Simulation summary

Mg2Cd3HgTe6 [C2] / r2SCAN meta-GGA / volume per atom 34.8 Å3/atom
ordered Co2Si0.5Ge0.5 [Pmc21] / DFT (PBEsol) / volume per atom 10.7 Å3/atom
InGaTe2 [P63mc] / SevenNet-0+D3(BJ) (machine-learned potential) / volume per atom 32.8 Å3/atom
ScAlN2 [P4/mmm] / r2SCAN+D3(BJ)-ATM / volume per atom 9.9 Å3/atom
ilmenite-type magnesium metagermanate [R-3] / DFT-LDA / volume per atom 9.5 Å3/atom [experiment: volume 9.67 Å³/atom (diffraction)]
HfTi2VSi4 [Pmmm] / DFT (PBE) / volume per atom 15.0 Å3/atom
Bi2Sb2SeTe5 [C2/m] / r2SCAN+D3(BJ) / volume per atom 33.0 Å3/atom
mercuric sulfate (HgSO4) [Pmn21] / r2SCAN+rVV10 / volume per atom 12.6 Å3/atom [experiment: volume 12.65 Å³/atom (diffraction)]
In2AlPAs2 [P3m1] / DFT (PBE) / volume per atom 26.3 Å3/atom
CsTlClI [P4mm] / DFT (PBEsol) / volume per atom 44.3 Å3/atom
tetragonal strontium zirconate [I4/mcm] / r2SCAN+D3(BJ)-ATM / volume per atom 13.8 Å3/atom [experiment: SrZrO3 (Pnma): volume 13.79 Å³/atom (diffraction)]
bismuth triiodide (BiI3) [P-31m] / PBE+D3(BJ) / volume per atom 42.3 Å3/atom [experiment: BiI3 (R-3): volume 42.23 Å³/atom (diffraction)]